Calculated properties

Crystal; Space group; System; Theory; Remark; Result; measured
NaBC; P6_3/mmc, No. 194; -; diffusion Monte Carlo on cohesion (with LDA's fixed nodes, against r2SCAN); -; DMC correction to the cohesive energy -0.10 eV per atom; -
neodymium osmium silicide (Nd2OsSi2); C2/m, No. 12; -; r2SCAN+rVV10; "4f moments left out; the magnetic order is undecided"; magnetic moment 0.07 μ_B/atom; -
strontium nitride chloride; R-3m, No. 166; -; diffusion Monte Carlo on cohesion (with LDA's fixed nodes, against r2SCAN); -; DMC correction to the cohesive energy -0.04 eV per atom; -
sodium holmium chloride (NaHoCl4); P2/c, No. 13; -; r2SCAN+rVV10; -; cell volume per atom 26.4 Å³/atom; -
Mg4TeSe2S; P-4m2, No. 115; -; r²SCAN; -; "shear modulus G 17 GPa; Young's modulus (Y) 45 GPa"; -
Na4Li5B3O9; C2/c, No. 15; -; r²SCAN; -; magnetic moment 0.00 μ_B/atom; -
barium strontium oxide (BaSrO2); R-3m, No. 166; -; r²SCAN; -; cell volume per atom 19.1 Å³/atom; -
CeMn2SnO6; R3; -; r2SCAN+U; -; bulk modulus 150 GPa; -
yttrium aluminum silicide (Y2Al3Si2); C2/m, No. 12; -; r²SCAN; -; formation enthalpy -0.57 eV per atom; -
tantalum arsenide; I4_1md, No. 109; (107)-oriented surface; r²SCAN; -; surface energy 2.15 J m-2; -
La2MnSb4; P-4m2; -; r²SCAN; -; bulk modulus 56 GPa; -
BeAl2SiN4; I-4; (112) surface; r²SCAN; -; surface energy 2.99 J m-2; -
cubic Laves phase Ir2Sr; -; -; r²SCAN; -; "largest local moment 0.26 μ_B; Js 0.10 T; magnitude of the spin polarization at the Fermi level 4 %; FM stabilisation energy against the most favourable competing order 6 meV per magnetic atom"; -
lithium zinc tin telluride (Li2ZnSnTe4); I-42m, No. 121; -; r2SCAN+rVV10; -; "crystallographic density Dx 4.81 g/cm³; decomposition energy ΔEd (compound minus competing phases) 17 meV/atom; cohesive energy Ec 2.93 eV per atom"; -
orthorhombic perovskite terbium orthoferrite; -; -; r2SCAN+U; -; "E(lowest collinear) − E(spin spiral) 0.0 meV per magnetic atom; fraction of the spin-twist energy cost canceled by competing exchange interactions 15 %; deviation from collinearity of the nearest mutually rotated spins in the spin spiral 0.00 °; spin-spiral twist rate q 0 ° per nm"; -
ZrGeTe4; Cmc2_1, No. 36; -; r2SCAN+D4; -; cell volume per atom 30.4 Å³/atom; volume = 29.04 Å³/atom (150 K, diffraction)
arsenic pentafluoride; P6_3/mmc, No. 194; (11-22)-oriented surface; r2SCAN+rVV10; -; surface energy 0.11 J m-2; -
HfMnAl intermetallic; Imma, No. 74; -; r²SCAN; -; "shear modulus G 87 GPa; Young's modulus (Y) 206 GPa"; -
alpha-arsenic telluride; -; -; diffusion Monte Carlo on cohesion (with LDA's fixed nodes, against r2SCAN+rVV10); -; DMC correction to the cohesive energy -0.14 eV per atom; -
magnesium iron chromium oxide (MgFeCrO4); Imma, No. 74; -; the RPA on the spins' coupling (on r2SCAN+U's orbitals); -; RPA energy gain of ferromagnetic over antiparallel alignment -33 meV per magnetic atom; -
CaCu5-type Fe5Y; -; -; r²SCAN; -; "shear modulus G 60 GPa; Young's modulus (Y) 155 GPa"; -
BaFe2P4O14; P-1, No. 2; -; PBEsol+DMFT at 600 K, paramagnetic; -; "largest single-axis instantaneous local moment from dynamical mean-field theory 4.75 μ_B; maximum persistent local moment μ_loc (one Cartesian component, paramagnetic DMFT) 4.73 μ_B; DMFT band gap in the paramagnetic phase 4.87 eV"; -
C4HN5; P2_1/c, No. 14; -; r2SCAN+D4; -; bulk modulus 15 GPa; -
BaBePO4F; Cc, No. 9; -; HSE; -; calculated smallest direct band-gap energy Eg,dir 8.34 eV; -